Calculated properties

[WC] zinc-blende MgS: atomic volume = 22.6 Å3/atom; vs experiment: MgS (Fm-3m): volume 17.61 Å³/atom (diffraction)
[HSE06@PBE] ordered Sn0.5Ge0.5S (space group Pmc21, no. 26), two-dimensional (2D) nanosheet, 2 layers (remark: doubtful): CBM depth below vacuum = 2.96 eV
[HSE06@PBE] Se2Zr, two-dimensional (2D) nanosheet: E_vac − E_VBM = 5.94 eV
[SevenNet-0 (machine-learned potential)] B2Ru2Th (space group Fddd, no. 70), neutral B interstitial, 30-atom cell, from the pure elements (remark: doubtful): defect formation enthalpy ΔH_f = 0.89 eV
[r2SCAN] (100)-oriented ordered Al0.5Ga0.5N surface (space group P-4m2, no. 115), 11.0 Å film: E_vac − E_VBM = 5.79 eV
[PBEsol] wurtzite AlN (space group P63mc, no. 186): static relative permittivity = 8.6; vs experiment: static permittivity 9 (approximate)
[MS2] (100)-oriented SeTe surface (space group C2, no. 5), 11.1 Å film: work function = 5.27 eV
[PBEsol] MoNTa (space group P4/nmm, no. 129), N-site F, 1 in 8: density of states within about 0.4 eV of the Fermi energy = 0.338 states/eV per atom
[PBE] Al3Co2Ni (space group P-3m1, no. 164): net magnetic moment μ = 0.19 μB per atom
[r2SCAN] (111)-oriented AuCu3-type Bi3La surface, 11.6 Å film: work function = 3.90 eV
[PBE+D3] (11-20)-oriented CdMgSTe surface (space group P3m1, no. 156), 4.3 Å film: E_vac − E_VBM = 5.94 eV
[PET-OMat-S (machine-learned potential)] CMoW (space group P21212, no. 18): atomic volume = 12.6 Å3/atom
[GFN1-xTB (tight binding)] AgCuHgI4 (space group P222, no. 16): theoretical E_gap (HOMO-LUMO) = 2.944 eV
[PBE] Al2AsGaInP3 (space group Ima2, no. 46): D_calc = 3.699 g/cm^3, average nearest-neighbor distance = 2.427 angstrom, lattice parameter along the a axis = 8.036 angstrom, b lattice parameter = 8.024 angstrom, unit-cell edge length c = 11.32 angstrom, avg. distance from Ga to its 4 NNs = 2.430 angstrom
[r2SCANh] ordered InP0.5As0.5 (space group P-4m2, no. 115), neutral vacancy on the As sublattice, 32-atom cell: total magnetic moment per cell = 1 Bohr magnetons, largest single-site spin moment (m_max) = 0.052 Bohr magnetons
[PBEsol] PtNiSi2 (space group Pmn21), (100) surface, 5.3 Å film: theoretical energy band gap = 0.00 eV
[r2SCAN] BaPtSi3 (space group I4mm, no. 107), Pt-site Ir, 1 in 5: density of states within about 0.4 eV of the Fermi energy = 0.300 states/eV per atom
[PBE] InGaAl2N4 (space group P1): D_calc = 5.029 g/cm^3, average nearest-neighbor distance = 1.944 angstrom, lattice parameter along the a axis = 6.195 angstrom, b lattice parameter = 6.211 angstrom, unit-cell edge length c = 6.523 angstrom, avg. distance from Ga to its 4 NNs = 1.982 angstrom
[PBE+SOC] HfRu, (110)-cut slab, about 9 Å thick, with Ti for the outermost Hf: density of states within about 0.2 eV of the Fermi energy = 0.737 states/eV per atom
[PW91] MoSSe, neutral Se-on-S antisite in a sheet, 36-atom cell (remark: doubtful): E_vac − E_VBM = 5.30 eV
[PBE] GeO8SiZr2 (space group Cmm2, no. 35), neutral vacancy on the O sublattice (site 3 of 4), 24-atom cell: avg. 1NN radial relaxation around the defect (+ outward, − inward) = -0.085 angstrom, maximum host-atom displacement = 0.746 angstrom
[MACE-MPA-0 (machine-learned potential)] MnP-type CrP (space group Pnma): ΔE_f = -0.56 eV/atom; vs experiment: formation enthalpy -106.7 kJ/mol (298 K)
[PBE+D3(BJ)] BiTeI (space group P3m1), sheet, 2 layers (remark: doubtful): E_vac − E_VBM = 5.10 eV
[PBE] TlBiF4 (space group P21), neutral F vacancy (site 2 of 4), 24-atom cell: total magnetic moment per cell = 1 Bohr magnetons
[rev-vdW-DF2] CdCl2-type Cl2Co, two-dimensional (2D) nanosheet, 1 layer: largest single-site spin moment (m_max) = 2.482 Bohr magnetons
[GFN1-xTB (tight binding)] w-BN, N-site C, 12.5% C: theoretical largest gap near E_F = 9.105 eV, theoretical E_gap (HOMO-LUMO) = 0.000 eV; vs experiment: undoped BN (hexagonal, P63/mmc): band gap 5.96 eV (indirect)
[HSE06@PBE] (001)-oriented scheelite GeO4Zr surface, 5.3 Å film: CBM depth below vacuum = 3.24 eV
[SevenNet-0+D3(BJ) (machine-learned potential)] epsilon-InSe, neutral vacancy on the In sublattice (site 2 of 2), 32-atom cell, In-rich: defect formation enthalpy ΔH_f = 1.88 eV
[PBE] (110)-oriented NbP surface (space group I41md, no. 109), 8.2 Å film: CBM depth below vacuum = 3.78 eV
[PBEsol] Cs4HfI12Zr (space group R-3m, no. 166): lattice parameter along the a axis = 8.159 angstrom, unit-cell edge length c = 39.89 angstrom, D_calc = 5.034 g/cm^3, average nearest-neighbor distance = 3.112 angstrom, ⟨d_NN⟩ for I = 2.837 angstrom
[r2SCAN+D3(BJ)] Li2MgPb (space group P63/mmc, no. 194) (remark: doubtful: it includes the strain energy of another functional's geometry): ΔE_f = -0.33 eV/atom
[PBEsol] AsGa2In2P3 (space group R3m, no. 160), neutral P-on-Ga antisite (site 1 of 2), 32-atom cell: theoretical E_gap (HOMO-LUMO) = 0.000 eV